Simulation summary

crystal; symmetry; case; method; remark; result; lab value
Ga4AlN2P3; R3m; -; DFT-HSE06; -; mean density of states in a window of roughly ±0.4 eV centred on EF 0.033 states/eV per atom; -
Bi2Se2Te; R3m, #160; atomically thin sheet, thickness 1 layer; PBEsol+D3; doubtful; electron affinity χ 4.60 eV; -
SrNi2P2; I4/mmm, #139; (100) surface, film 3.9 angstroms in thickness; DFT-r2SCAN; doubtful: the gap is so narrow that the bands may be crossed or inverted; computed electronic band gap 0.07 eV; bulk SrNi2P2 (phase not stated): band gap 0 eV (a metal, no gap)
LiBa3Ta2O9; P-3m1; Zr substituting for Ta, 1 in 6; DFT-PBEsol; -; mean density of states in a window of roughly ±0.4 eV centred on EF 0.700 states/eV per atom; -
K2AgVS4; Fddd; -; DFT-HSE06; -; mean atomic volume 27.0 Å3/atom; volume 26.18 Å³/atom (diffraction)
La4AuBr5; C2/m, #12; -; vdW-DF2; -; mean density of states in a window of roughly ±0.2 eV centred on EF 0.623 states/eV per atom; -
Ta2O5; Cmmm, #65; O-site Se (site 3 of 3), 1-in-30 replacement; WC; doubtful: it includes the strain energy of another functional's geometry; substitutional energy 4.71 eV; -
MgYPd4Sn2; R-3m, #166; (11-20) surface, film 9.2 angstroms in thickness; r2SCAN+D3(BJ)-ATM; doubtful: it includes the strain energy of another functional's geometry; specific surface energy 1.22 J/m2; -